r2SCAN meta-GGA predicts that Al1 Cu1 Pd2 [Cmmm] has an average volume per atom of 13.6 Å3/atom.
DFT (PBEsol) predicts that anatase-type ZrO2 has an average volume per atom of 14.2 Å3/atom. Experimentally, ZrO2 (P21/c) has a volume of 11.74 Å³/atom (diffraction).
DFT (PBEsol) gives zinc-blende Si0.5Ge0.5 (+1.5% (111) biaxial strain) an average volume per atom of 21.7 Å3/atom.
SevenNet-l3i5 (machine-learned potential) gives GaB4As3PSb [P1] (-0.8% uniaxial strain along [100]) an average volume per atom of 15.5 Å3/atom.